First-principles data

Compound & Space group & System & Theory & Volume [Å³/atom] & experimental value \\
\hline
InGaNAs & R3m & -2% uniaxial strain along [0001] & SevenNet-l3i5 (machine-learned potential) & 19.4 & - \\
alpha-cristobalite GeO2 & - & - & LDA & 13.7 & GeO2 (P42/mnm): volume 9.21 Å³/atom (diffraction) \\
YScP2 & P4/mmm & - & LDA & 19.6 & - \\
In2AlAs3 & P3m1 & - & PBE & 27.5 & - \\
AuSn2 & Fm-3m & - & PET-MAD-S 1.6 (machine-learned potential) & 25.5 & AuSn2 (Pbca): volume 23.88 Å³/atom (diffraction) \\
Cu2O & Pn-3m & +0.75% uniaxial strain along [001] & LDA+U & 12.3 & unstrained Cu2O (Pn-3m): volume 12.97 Å³/atom (diffraction) \\
ZrV3O8 & C2/m & - & PBE & 10.7 & - \\
rock-salt RbH & - & - & PBEsol & 26.0 & volume 27.35 Å³/atom (298 K, diffraction) \\